Formula & Space group & experiment & Theory & Result \\
\hline
La2 O2 S3 Sr2 & C2/m, no. 12 & - & MACE-MPA-0+D3(BJ) (machine-learned potential) & lowest optical phonon at the zone centre (negative if imaginary) 74.29 cm⁻¹ \\
cubic titanium trialuminide & - & TiAl3 (I4/mmm): Poisson's ratio 0.16 (single crystal), Debye temperature 681 K (single crystal, 295 K, from elastic constants, ultrasonic velocities) & PBEsol & elastic constant C44 83.36 GPa; Poisson's ratio (Hill average) 0.227; longitudinal speed of sound in a polycrystal 7.808 km/s; transverse speed of sound in a polycrystal 4.638 km/s; elastic Debye temperature 614.7 K \\